First-principles data

Crystal & Space group & Theory & Result & observed \\
\hline
Ca3In2(SeO3)6 & R-3c & r2SCAN shifted to the HSE06 gap & refractive index n (λ → ∞) 1.82; electronic contribution to the dielectric constant 3.30; n at 589 nm 1.85; Δn(λ → ∞) 0.106; optical birefringence at 589 nm 0.114; V$_d$ 38 & - \\
CoZnRbCs$_5$O$_5$ & No. 8 & r2SCAN+U+rVV10 shifted to the HSE06 gap & refractive index n (λ → ∞) 1.87; electronic contribution to the dielectric constant 3.48; n at 589 nm 1.94; Δn(λ → ∞) 0.050; optical birefringence at 589 nm 0.071; photon energy hν at the 1 per micron onset of direct absorption 2.84 eV & - \\
silver(I) cyanide & No. 160 & r2SCAN+rVV10 shifted to the HSE06 gap & refractive index n (λ → ∞) 1.91; electronic contribution to the dielectric constant 3.66; n at 589 nm 1.96; Δn(λ → ∞) 0.361; optical birefringence at 589 nm 0.377; V$_d$ 28 & refractive index 1.685 (at 589 nm, in the basal plane) \\
C$_9$H$_{13}$Cl$_2$CuN$_3$ & No. 2 & r2SCAN+rVV10 shifted to the HSE06 gap & refractive index n (λ → ∞) 1.76; electronic contribution to the dielectric constant 3.09; n at 589 nm 1.80; Δn(λ → ∞) 0.285; optical birefringence at 589 nm 0.326; V$_d$ 22 & - \\
RbAg2VCl8 & P-1 & r2SCAN+rVV10 shifted to the HSE06 gap & refractive index n (λ → ∞) 3.56; electronic contribution to the dielectric constant 12.7; n at 589 nm 1.84; Δn(λ → ∞) 2.761; optical birefringence at 589 nm 1.546; photon energy hν at the 1 per micron onset of direct absorption 0.71 eV & - \\
NbAl$_3$Ca$_3$Si$_2$O$_{14}$ & No. 150 & r2SCAN shifted to the HSE06 gap & refractive index n (λ → ∞) 1.76; electronic contribution to the dielectric constant 3.09; n at 589 nm 1.78; Δn(λ → ∞) 0.032; optical birefringence at 589 nm 0.036; V$_d$ 47 & - \\
InEuBr$_3$ & No. 63 & r2SCAN+rVV10 shifted to the HSE06 gap & refractive index n (λ → ∞) 1.96; electronic contribution to the dielectric constant 3.85; n at 589 nm 2.04; Δn(λ → ∞) 0.048; optical birefringence at 589 nm 0.069; photon energy hν at the 1 per micron onset of direct absorption 2.68 eV & - \\
Fe3Ga2Si3 & P-1 & r2SCAN shifted to the HSE06 gap & refractive index n (λ → ∞) 5.05; electronic contribution to the dielectric constant 25.5; n at 589 nm 4.12; Δn(λ → ∞) 0.451; optical birefringence at 589 nm 0.399; photon energy hν at the 1 per micron onset of direct absorption 0.70 eV & - \\
KBrF & No. 139 & r2SCAN+rVV10 shifted to the HSE06 gap & refractive index n (λ → ∞) 1.76; electronic contribution to the dielectric constant 3.11; n at 589 nm 1.82; Δn(λ → ∞) 0.626; optical birefringence at 589 nm 0.733; photon energy hν at the 1 per micron onset of direct absorption 4.66 eV & - \\
wurtzite indium monophosphide & - & r2SCAN+rVV10 shifted to the HSE06 gap & refractive index n (λ → ∞) 2.98; electronic contribution to the dielectric constant 8.89; n at 589 nm 3.32; Δn(λ → ∞) 0.032; optical birefringence at 589 nm 0.073; photon energy hν at the 1 per micron onset of direct absorption 1.57 eV & InP (F-43m): refractive index 3.45 (at 918 nm), electronic permittivity 9.6 (300 K) \\
AgPS & No. 62 & r2SCAN shifted to the HSE06 gap & refractive index n (λ → ∞) 2.90; electronic contribution to the dielectric constant 8.43; n at 589 nm 3.16; Δn(λ → ∞) 0.141; optical birefringence at 589 nm 0.651; photon energy hν at the 1 per micron onset of direct absorption 1.15 eV & - \\
Gd5Lu3O12 & I212121 & r2SCAN shifted to the HSE06 gap & refractive index n (λ → ∞) 1.95; electronic contribution to the dielectric constant 3.81; n at 589 nm 1.98; Δn(λ → ∞) 0.002; optical birefringence at 589 nm 0.002; V$_d$ 43 & - \\